First-principles data

## tetragonal CsNaHgS₂ (space group I-4m2)
SevenNet-0 (machine-learned potential) results
volume: 29.0 Å³/atom

## trigonal PdCo₂InSb (space group P3m1)
MACE-MPA-0 (machine-learned potential) results
bulk modulus: 119 GPa

## monoclinic magnesium metavanadate (space group C2/m), -1.6% (001) biaxial strain
DFT-r2SCAN results
remark: doubtful: this method may have relaxed the cell to another structure than the given one
energy relative to the unstrained cell: 1.055 meV/atom
mean in-plane stress, positive in tension: -0.758 GPa

## tetragonal TaVTi₄Ga₂ (space group I4/mmm), +2% (001) biaxial strain
DFT (LDA) results
net magnetic moment: 0.16 μB/atom

## Cl (space group Cmce)
HSE06+D3 results
remark: without LO-TO splitting
highest zone-center phonon frequency: 560 cm-1
experimental value: highest zone-centre phonon 540 cm⁻¹ (15 K, Raman spectroscopy)

## trigonal SrMg₂S₃ (space group P-3m1)
optB88-vdW results
formation energy: -2.03 eV/atom

## CaGaIn5 (space group P4/mmm)
DFT-HSE06 results
remark: doubtful: it includes the strain energy of another functional's geometry
formation energy: -0.16 eV/atom

## tetragonal Ti₃IrRh₂ (space group P4/mmm)
DFT-r2SCAN results
lattice constant a: 2.936 Å
lattice constant c: 10.27 Å
density: 10.15 g/cm³
mean distance to the nearest neighbour: 2.680 Å